We ran DFT (PBEsol) on Cu₂In₂S₃Se (space group #5) (remark: without LO-TO splitting) and found that its maximum zone-center phonon frequency (no LO-TO splitting) is 312 cm^-1.
When h-BN (space group P63/mmc) (+1% biaxial strain in the (0001) plane) is calculated with GFN1-xTB (tight binding) (remark: without LO-TO splitting), the maximum zone-center phonon frequency (no LO-TO splitting) is 1196 cm^-1. In experiments on unstrained BN (hexagonal layered (h-BN), P63/mmc), the highest zone-centre phonon is 1365 cm⁻¹ (powder, Raman spectroscopy).